SnBrF (space group Pnma, no. 62) | an optimally tuned hybrid (PBE-based, with a spin-orbit correction) | min. direct gap minus Eg (optimally tuned hybrid DFT): 0.06 eV
BiCdRaP (space group P4/nmm, no. 129) | r2SCAN+rVV10 | total solar absorptance of a smooth, flat surface: 53 % | localised surface plasmon Q factor (−ε1/ε2) for 633 nm light: 0.00 | reflectivity at 633 nm: 29 %
ordered PbZr0.5Ti0.5O3 (space group R3, no. 146), wavelength: 1064 | at 1064 nm, r2SCAN carried to HSE06's gap by Miller's rule | effective nonlinear optical coefficient at 1064 nm maximized over phase-matching directions: 2.38 pm/V | phase-matched figure of merit d_eff²/n³ at 1064 nm: 0.40 pm²/V² | powder SHG coefficient at 1064 nm: 7.22 pm/V | maximum second-order NLO coefficient d with the second harmonic co-polarized with the 1064 nm pump: 12.75 pm/V
HgScGaI6 (space group P312) | r2SCAN+rVV10 | ΔHf: -0.76 eV per atom
Mg2La (space group P63/mmc, no. 194) | anisotropic Eliashberg theory in PBEsol | critical temperature within the anisotropic Migdal–Eliashberg formalism: 5.8 K; vs experiment: Mg2La (C15, Fd-3m): superconducting temperature 1.05 K
Cd8Au5 (space group I-43m, no. 217) | r²SCAN | net magnetization: 0.00 μ_B/atom
Tl2LuLi (space group F-43m, no. 216) | r²SCAN | net magnetization: 0.00 μ_B/atom
Y2C2S (space group C2/m, no. 12) | GGA-PBEsol | net magnetization: 0.00 μ_B/atom
rhombohedral Cr2Se3 | r2SCAN+rVV10 | largest atomic magnetic moment: 2.99 μ_B | μ_0M_s: 0.70 T | absolute DOS spin polarization at EF: 99 % | energy of the lowest non-ferromagnetic order relative to the ferromagnetic state: 7 meV per magnetic atom; vs experiment: ordered moment 2.6 μB (for Cr, 6.5 K, quoted from the magnetic structure study of Adachi et al.)
K4P3H7 (space group R3) | HSE | calculated electronic band gap: 3.75 eV
Na4WO5 (space group P-1) | HSE | calculated smallest direct band-gap energy Eg,dir: 5.14 eV | calculated band-gap energy (incl. SOC): 5.06 eV | D_calc: 4.91 g/cm^3 | energy above the convex hull of competing phases: -119 meV per atom
Bi3NaO4Cl2 (space group Amm2, no. 38) | r2SCAN+rVV10 | ΔHf: -1.58 eV per atom